Within r2SCAN+D3(BJ), Hf3S4Te2 (space group P-3m1, no. 164) is found to have a lattice parameter a of 3.722 Å, a c of 18.66 Å, a mass density of 6.818 g cm⁻³ and a ⟨dNN⟩ of 2.611 Å. C4H12Cl2CoN20 (space group P4nc, no. 104) was studied in r2SCAN, where its lattice parameter a equals 9.471 Å, its c equals 8.731 Å, its mass density equals 1.993 g cm⁻³, its ⟨dNN⟩ equals 1.228 Å, its min. H–1NN distance equals 1.012 Å and its longest H bond length in the first coordination shell equals 1.024 Å. In experiments on C4H12Cl2CoN20 (P4nc), a = 9.739, c = 8.414 Å (153 K, diffraction).